First-principles data

Task: estimate the DFT-PBE result for monoclinic In5GaPSb2As3 (space group Cm, #8).
Answer: energy of mixing from In5GaPSb5 and In5GaPAs5 in the Cm structure 10.31 meV/atom

Task: estimate the DFT-PBEsol result for a B(C) center in rock-salt tantalum carbide (1 in 16).
Answer: lattice constant a 4.448 Å, mean distance from the doped site to its 6 nearest neighbours 2.234 Å and change in volume per atom 0.525 %

Task: estimate the DFT-PBEsol result for the (010) face of orthorhombic iron nickel silicide (FeNiSi2) (space group Pmn2_1, #31) (5.3 Å film) (remark: doubtful).
Answer: surface energy 3.03 J/m²

Task: estimate the DFT-PBEsol result for the (100) face of orthorhombic ruthenium iridium nickel silicide (RuIrNiSi6) (space group Imm2, #44) (7.8 Å film).
Answer: density of states within about 0.2 eV of the Fermi level 0.377 states/eV per atom

Q: What does WC give for a (001)-oriented bcc potassium surface (13.0 Å film)?
A: The density of states within about 0.2 eV of the Fermi level is 0.806 states/eV per atom.

Task: estimate the DFT-PBE result for monoclinic Ni2Pt6GeSi3 (space group Pm, #6).
Answer: mean distance from Ni to its 13 nearest neighbours 2.849 Å and mean distance from Pt to its 13 nearest neighbours 2.860 Å

Q: What does DFT-PBEsol give for a (001)-oriented tetragonal Hf3C2N surface (space group I4/mmm, #139) (6.9 Å film)?
A: The surface energy is 2.09 J/m².

Task: estimate the PBE+D3(BJ) result for a Cd(In) center in rhombohedral indium gallium nitride (InGaN2) (space group R3m, #160) (25% Cd).
Answer: calculated widest gap near the Fermi level 0.204 eV and calculated gap between filled and empty levels 0.000 eV
As measured, In0.5Ga0.5N (alloy, wurtzite, P63mc) has a band gap of 1.75 eV (film, 295 K, optical absorption).

Q: What does DFT-PBE give for a neutral Co interstitial in skutterudite CoAs3 (space group Im-3) (32-atom cell)?
A: The largest shift of a host atom is 0.340 Å.

Task: estimate the r²SCAN+rVV10 result for a Pb(Sb) center in geversite (platinum diantimonide) (12.5% Pb).
Answer: density of states within about 0.4 eV of the Fermi level 0.340 states/eV per atom

Task: estimate the optB88-vdW result for rhombohedral Ga4AlP2As3 (space group R3m, #160).
Answer: mean electron effective mass 0.08 electron masses

Q: What does HSE06@PBE give for a two-dimensional structure of orthorhombic GaSBr (space group Pmmn, #59) (1 layer)?
A: The ionization potential is 6.96 eV.

Q: What does PBE+D3(BJ) give for trigonal W4S7Te (space group P3m1, #156)?
A: The calculated widest gap near the Fermi level is 0.336 eV and the calculated gap between filled and empty levels is 0.336 eV.

Q: What does DFT-PBEsol give for a Zr(La) center in cubic lanthanum hexaboride (space group Pm-3m, #221) (1 in 8)?
A: The density of states within about 0.4 eV of the Fermi level is 0.136 states/eV per atom.

Q: What does DFT (LDA) give for a thin film exposing the (110) face of intermetallic ScTaGaAl (about 7 Å thick (on the ordered crystal's own axes), with In for the outermost Al)?
A: The work function is 4.36 eV.

Q: What does DFT-r2SCAN give for InGaTe2 (space group R-3m)?
A: The lattice constant a is 4.281 Å, the lattice constant c is 20.98 Å, the density is 6.580 g/cm³, the mean distance to the nearest neighbour is 3.010 Å and the shortest distance between two atoms is 2.992 Å.

Task: estimate the DFT-PBE result for the (11-20) surface of CoTe (space group P63/mmc) (5.9 Å film).
Answer: mean distance to the nearest neighbour 2.500 Å, distance between the film's outermost nuclei 4.069 Å and shortest distance between two atoms 2.460 Å

Q: What does DFT-PBEsol give for a (11-20)-oriented rhombohedral dicalcium nitride surface (space group R-3m, #166) (8.9 Å film)?
A: The surface energy is 0.90 J/m².

Q: What does r²SCAN+rVV10 give for a two-dimensional structure of 3R-molybdenum diselenide (2 layers) (remark: doubtful)?
A: The ionization potential is 5.29 eV.

Task: estimate the DFT-PBE result for the (001) surface of HfTiO4 (space group P2/c) (10.2 Å film).
Answer: surface energy 1.18 J/m²

Q: What does MS2 give for rock-salt titanium carbide (space group Fm-3m, #225)?
A: The calculated band gap is 0.00 eV.

Task: estimate the PBE+D3(BJ) result for a two-dimensional structure of monoclinic titanium molybdenum sulfide (TiMoS4) (space group Cm, #8) (2 layers).
Answer: density of states within about 0.2 eV of the Fermi level 0.542 states/eV per atom

Q: What does DFT-PBEsol give for Hg substituting for In (site 2 of 3) in TlIn3N4 (space group P3m1) (1 in 12)?
A: The lattice constant a is 3.570 Å, the lattice constant c is 11.63 Å, the mean distance from the doped site to its 4 nearest neighbours is 2.273 Å and the change in volume per atom is 0.604 %.

Task: estimate the HSE06@PBE result for the (100) surface of CdZn2S2Se (space group I-4m2) (4.0 Å film).
Answer: calculated band gap 3.24 eV

Task: estimate the r²SCAN+rVV10 result for tetragonal niobium boride (Nb3B2) (space group P4/mbm, #127).
Answer: density of states within about 0.2 eV of the Fermi level 0.262 states/eV per atom

Task: estimate the DFT-PBEsol result for cubic lanthanum antimonide (La4Sb3) (space group I-43d, #220).
Answer: density of states within about 0.4 eV of the Fermi level 0.908 states/eV per atom

Task: estimate the PBEsol+D3(BJ) result for the (001) surface of rock-salt ZnO (space group Fm-3m) (8.5 Å film).
Answer: surface energy 1.48 J/m²

Task: estimate the DFT (LDA) result for a S(Se)^0 center in hexagonal TiMoS2Se2 (space group P-6m2, #187) (24-atom cell) (remark: doubtful).
Answer: density of states within about 0.4 eV of the Fermi level 0.368 states/eV per atom

Q: What does DFT-r2SCAN give for Bi substituting for Sn in Au2In3Sn (space group R3m) (1 in 4)?
A: The substitution energy is 0.36 eV.

Q: What does PBEsol+D3(BJ) give for In2Ga2AlAs3P2 (space group Cm)?
A: The hole mass (harmonic mean over directions) is 0.123 m_e.

Task: estimate the vdW-DF-C09 result for a (001)-oriented rock-salt manganese(II) oxide surface (17.4 Å film) (remark: not the ground state).
Answer: work function 2.96 eV

Task: estimate the HSE06@PBE result for a (11-20)-oriented trigonal Pb2SnS2Se surface (space group P3m1, #156) (4.3 Å film).
Answer: calculated smallest direct gap 2.161 eV